SCAN gives SnCdZn2O4 (space group Pm, monoclinic) a mean atomic volume of 13.6 Å3/atom.
GFN1-xTB (tight binding) gives Al7PAs6 (space group Imm2, orthorhombic) (+0.5% equibiaxial strain in (001)) a mean atomic volume of 21.7 Å3/atom.
Experimentally, unstrained Nb3Os (Pm-3n) has a volume of 16.93 Å³/atom (diffraction). GGA-PBE gives A15 Nb3Os (space group Pm-3n, cubic) (+2% strain applied along the [001] axis) a mean atomic volume of 17.3 Å3/atom.
LDA gives Pb4S3Se (space group R-3m) (-2.4% uniaxial strain along [0001]) a mean atomic volume of 24.9 Å3/atom.
When ZnGeN2 (Pna21) at ambient pressure is measured, the volume is 11.40 Å³/atom (diffraction). PBE+D3(BJ) predicts that ZnGeN2 (space group P-6m2, hexagonal) (pressurized to 6 GPa) has a mean atomic volume of 12.1 Å3/atom.
GGA-PBE gives TiCrC (space group P3m1) a mean atomic volume of 11.3 Å3/atom.
PET-OMAD-S (machine-learned potential) gives HfSnGe4Si2O16 (space group Cm, monoclinic) (-1% equibiaxial strain in (100)) a mean atomic volume of 9.6 Å3/atom.
PET-OMat-S (machine-learned potential) gives GeCSi6 (space group R3, rhombohedral) (-2% equibiaxial strain in (0001)) a mean atomic volume of 15.9 Å3/atom.
PET-OMat-S+D3(BJ) (machine-learned potential) gives InGa3Al2N6 (space group Cm, monoclinic) a mean atomic volume of 11.8 Å3/atom.
PBE+U predicts that SrLa2Ni2O7 (space group I4/mmm, tetragonal) has a mean atomic volume of 12.8 Å3/atom.
GGA-PBEsol predicts that Ag2CuSn (space group Pmn21, orthorhombic) (pressurized to 12 GPa) has a mean atomic volume of 15.4 Å3/atom.
Experimentally, unstrained NiFe (P4/mmm) has a volume of 11.49 Å³/atom (diffraction). LDA gives L10 NiFe (+3% equibiaxial strain in (110)) a mean atomic volume of 10.5 Å3/atom.